ordered Hf0.5Zr0.5O2 (#115), (001) plane strained biaxially by +2.4% / DFT-PBE / volume 11.9 Å³/atom
Cu2Se (#224) / PET-OMAD-S (machine-learned potential) / volume 22.6 Å³/atom; vs observed: Cu2Se (F-43m): volume 16.60 Å³/atom (diffraction)
Nb2SrKO6 (#123) / DFT (r2SCAN) / volume 13.0 Å³/atom
ZnPbTe2 (#166) / vdW-DF-cx / volume 28.6 Å³/atom
In3GaN4 (Pm) / PET-OMat-S (machine-learned potential) / volume 14.9 Å³/atom
AlSc3Zn2O8 (#166), (0001) plane strained biaxially by -1% / rigid-ion Morse (force field) / volume 11.1 Å³/atom
TeMoO6 (#123), at 5 GPa / PET-MAD-S 1.6 (machine-learned potential) / volume 13.3 Å³/atom
CoAuCu (P3m1) / DFT-PBEsol / volume 13.3 Å³/atom